Calculated properties

- intermetallic WMn₄Al (F4̄3m): HSE03 (remark: doubtful) volume per atom 16.1 Å³/atom
- MgHg4Zn3S8 (P3m1): PET-MAD-S 1.6 (machine-learned potential) volume per atom 23.1 Å³/atom
- InGaAl₂P₄ (indium gallium aluminum phosphide) (R3m): DFT-PBEsol volume per atom 21.5 Å³/atom
- titanium monoselenide (TiSe) (Pnma), +1.6% [001] uniaxial strain: PET-OMat-S (machine-learned potential) volume per atom 17.7 Å³/atom; vs experimental value: unstrained TiSe (Pnma): volume = 17.56 Å³/atom (diffraction)
- NbHfSrLiO₆ (F4̄3m): DFT-r2SCAN volume per atom 13.0 Å³/atom
- NiVO₄ (nickel vanadium oxide) (C2/m): DFT-PBEsol (remark: doubtful) volume per atom 10.7 Å³/atom
- Zr₃TiSSe₇ (P3m1), biaxial ε∥ = +3.6%, (0001) plane: rVV10 volume per atom 26.0 Å³/atom
- Ni₂Co₃RuSi₄ (nickel cobalt ruthenium silicide) (Pmm2): SevenNet-0 (machine-learned potential) volume per atom 12.2 Å³/atom
- body-centered cubic vanadium, biaxial ε∥ = -2%, (111) plane: TM volume per atom 13.2 Å³/atom; vs experimental value: unstrained V (Im-3m): volume = 13.86 Å³/atom (diffraction)
- C₁₀H₁₂P₂O₄ (P1̄): HSE06+D3(BJ) volume per atom 10.6 Å³/atom
- HfTi₃O₈ (hafnium titanium oxide) (Immm), +0.8% [100] uniaxial strain: DFT-PBEsol volume per atom 10.9 Å³/atom
- Cs₂PbHgCl₆ (cesium lead mercury chloride) (I4/mmm): PET-OMat-S (machine-learned potential) volume per atom 34.3 Å³/atom
- Fe4Si3Ge5 (C2): DFT-PBEsol volume per atom 15.5 Å³/atom
- naphthalene (C₁₀H₈), at a pressure of 1.5 GPa: r2SCAN+rVV10 volume per atom 8.2 Å³/atom; vs experimental value: C10H8 (P21/c) at ambient pressure: volume = 9.50 Å³/atom (80 K, diffraction)
- Ti₃SeTe₅ (P3m1): r2SCAN+D3(BJ) volume per atom 26.2 Å³/atom
- Co₄SiGe (Pmn2₁): DFT-PBEsol volume per atom 10.7 Å³/atom
- C14 TiCr2 (P63/mmc), at 9 GPa: DFT-r2SCAN volume per atom 12.7 Å³/atom; vs experimental value: TiCr2 (P63/mmc) at ambient pressure: volume = 14.05 Å³/atom (diffraction)
- Zn₂GeVP₄ (I4̄): DFT-r2SCAN volume per atom 20.0 Å³/atom
- CdZnCaTeO₆ (R3): DFT (LDA) volume per atom 11.9 Å³/atom
- intermetallic Au₃Ga (Pnma): DFT-PBEsol volume per atom 17.5 Å³/atom
- SbPTe (P4/nmm): rVV10 volume per atom 26.9 Å³/atom
- Lu₈AsPS₄ (Amm2): MACE-MPA-0 (machine-learned potential) volume per atom 21.7 Å³/atom
- intermetallic Nb₂VW₃ (P4/mmm): DFT-PBEsol volume per atom 15.7 Å³/atom
- Ca₂CrNbO₆ (calcium chromium niobium oxide) (C2/m): MACE-MPA-0+D3(BJ) (machine-learned potential) volume per atom 11.8 Å³/atom